We ran r2SCAN meta-GGA on an As-on-Si substitution in yttrium disilicide (space group P6/mmm, #191) (6.25% As) and found that its electronic density of states near the Fermi level (within about 0.4 eV) is 0.477 states/eV per atom.

When Rh5NiIn6 (space group P2/m) is calculated with DFT (PBEsol), the electronic density of states near the Fermi level (within about 0.4 eV) is 0.427 states/eV per atom.

When Al1 Nb2 Ru6 Ti3 (space group Pmm2, #25) is calculated with SOGGA (remark: doubtful: the average over energy may be far from the value at the Fermi level itself, and can even change the other way), the electronic density of states near the Fermi level (within about 0.4 eV) is 0.511 states/eV per atom.

When B1 Pd2 Pt6 (space group Fm-3m, #225) is calculated with DFT (PBEsol), the electronic density of states near the Fermi level (within about 0.4 eV) is 1.245 states/eV per atom.

We ran vdW-DF2 on scandium arsenide (space group P63/mmc, #194) and found that its electronic density of states near the Fermi level (within about 0.4 eV) is 0.162 states/eV per atom.

We ran vdW-DF-cx on a neutral Hf-on-Ru antisite defect in C1 Hf1 Ru3 (space group Pm-3m, #221) (40-atom cell) and found that its electronic density of states near the Fermi level (within about 0.4 eV) is 0.389 states/eV per atom.

We ran r2SCAN meta-GGA on a neutral Hf vacancy in C1 Hf2 Sn1 (space group R-3m, #166) (28-atom cell) and found that its electronic density of states near the Fermi level (within about 0.4 eV) is 0.314 states/eV per atom.

We ran rSCAN on a neutral Zr-on-Bi antisite in Zr2BiO2 (space group I4/mmm) (25-atom cell) and found that its electronic density of states near the Fermi level (within about 0.4 eV) is 0.418 states/eV per atom.

When a neutral Sr vacancy in Al1 Hf1 Ir2 Sr1 (space group I-4m2, #119) (25-atom cell) is calculated with r2SCAN meta-GGA, the electronic density of states near the Fermi level (within about 0.4 eV) is 0.472 states/eV per atom.

As measured, Fe3Pt (Pm-3m) has an ordered moment of 2.7 μB (for Fe). We ran BEEF-vdW on L12 Fe3Pt (space group Pm-3m, #221) and found that its electronic density of states near the Fermi level (within about 0.4 eV) is 1.109 states/eV per atom, its spin polarization around the Fermi energy is -44.64 % and its largest single-site spin moment (m_max) is 2.639 μ_B.

When a neutral W vacancy (next to 2 Mo, 4 Ta and 2 W) in Mo2 Ta2 W3 (space group C2/m, #12) (28-atom cell) is calculated with MS-B86bl, the electronic density of states near the Fermi level (within about 0.4 eV) is 0.590 states/eV per atom.

We ran r2SCAN+rVV10 on Co2 Nb1 Te3 (space group P21/m, #11) and found that its electronic density of states near the Fermi level (within about 0.4 eV) is 0.453 states/eV per atom and its largest single-site spin moment (m_max) is 1.631 μ_B.

We ran MS-PBEl on a neutral Cr-on-Co antisite defect in Co1 Cr2 (space group I4/mmm, #139) (27-atom cell) and found that its electronic density of states near the Fermi level (within about 0.4 eV) is 0.880 states/eV per atom.

When Au substituting for Mo (11-fold site) in Mo3Al8 (space group C2/m) (16.7% Au) is calculated with WC, the electronic density of states near the Fermi level (within about 0.4 eV) is 0.324 states/eV per atom.

We ran DFT-LDA on Cr1 Pd3 Pt12 (space group P4/mmm, #123) and found that its electronic density of states near the Fermi level (within about 0.4 eV) is 1.436 states/eV per atom, its spin polarization around the Fermi energy is 13.52 % and its largest single-site spin moment (m_max) is 2.533 μ_B.

We ran r2SCAN meta-GGA on a Ti-on-Sn substitution in L12 Ni3Sn (12.5% Ti) and found that its electronic density of states near the Fermi level (within about 0.4 eV) is 0.736 states/eV per atom.

We ran r2SCAN+SOC on a neutral Cu-on-Ge antisite defect in Ca1 Cu2 Ge2 Y1 (space group P-3m1, #164) (24-atom cell) and found that its electronic density of states near the Fermi level (within about 0.4 eV) is 0.420 states/eV per atom.

When Ag3 Si1 Te4 (space group I-42m, #121) is calculated with DFT (PBEsol), the electronic density of states near the Fermi level (within about 0.4 eV) is 0.471 states/eV per atom.

When a neutral Ni vacancy (16-fold site) in Ni5 Ta1 (space group F-43m, #216) (24-atom cell) is calculated with TM, the electronic density of states near the Fermi level (within about 0.4 eV) is 0.860 states/eV per atom.

We ran r2SCAN meta-GGA on Ag19 Cu12 Pd1 (space group R3m, #160) and found that its electronic density of states near the Fermi level (within about 0.4 eV) is 0.266 states/eV per atom.

We ran r2SCAN+rVV10+SOC on Mg1 Pd1 Pt1 Ti1 (space group F-43m, #216) and found that its electronic density of states near the Fermi level (within about 0.4 eV) is 0.711 states/eV per atom.

We ran HSE12s on a neutral C vacancy (next to 2 Nb and 4 Ta) in C7 Hf1 Nb2 Ta4 (space group C2/m, #12) (28-atom cell) and found that its electronic density of states near the Fermi level (within about 0.4 eV) is 0.281 states/eV per atom.

We ran DFT (PBEsol) on a Mg-on-Ti substitution (next to 4 Ir, 4 Rh and 4 Ti) in Ir1 Rh2 Ti3 (space group P4/mmm, #123) (1 in 12) and found that its electronic density of states near the Fermi level (within about 0.4 eV) is 0.937 states/eV per atom.

We ran vdW-DF2 on neutral interstitial Cu in As4 Ca1 Cu8 (space group I4/m, #87) (26-atom cell) and found that its electronic density of states near the Fermi level (within about 0.4 eV) is 0.273 states/eV per atom.

We ran r2SCAN meta-GGA on a Ta-on-Pt substitution in B1 Pt2 (space group P63/mmc, #194) (1 in 16) and found that its electronic density of states near the Fermi level (within about 0.4 eV) is 0.459 states/eV per atom.

When neutral interstitial Ga in Bi1 Ga1 In6 (space group P4/mmm, #123) (32-atom cell) is calculated with DFT-LDA, the electronic density of states near the Fermi level (within about 0.4 eV) is 0.446 states/eV per atom.

We ran vdW-DF3-opt2 on Pt2 Sr1 Zr2 (space group I4/mmm, #139) and found that its electronic density of states near the Fermi level (within about 0.4 eV) is 0.597 states/eV per atom.

When Cu2 In1 Pd2 (space group C2/m, #12) is calculated with WC, the electronic density of states near the Fermi level (within about 0.4 eV) is 0.365 states/eV per atom.

We ran r2SCAN+SOC on Mg1 Pd4 Sc2 Sn1 (space group R-3m, #166) and found that its electronic density of states near the Fermi level (within about 0.4 eV) is 0.430 states/eV per atom.

When a neutral Ba vacancy (8-fold site) in Ba2Bi (space group I4/mmm) (30-atom cell) is calculated with rev-vdW-DF2, the electronic density of states near the Fermi level (within about 0.4 eV) is 0.555 states/eV per atom.

We ran DFT (PBEsol) on In3BiTe2 (space group I4/mmm) and found that its electronic density of states near the Fermi level (within about 0.4 eV) is 0.360 states/eV per atom.

We ran r2SCAN meta-GGA on TiNbMo (space group P3m1) and found that its electronic density of states near the Fermi level (within about 0.4 eV) is 1.074 states/eV per atom.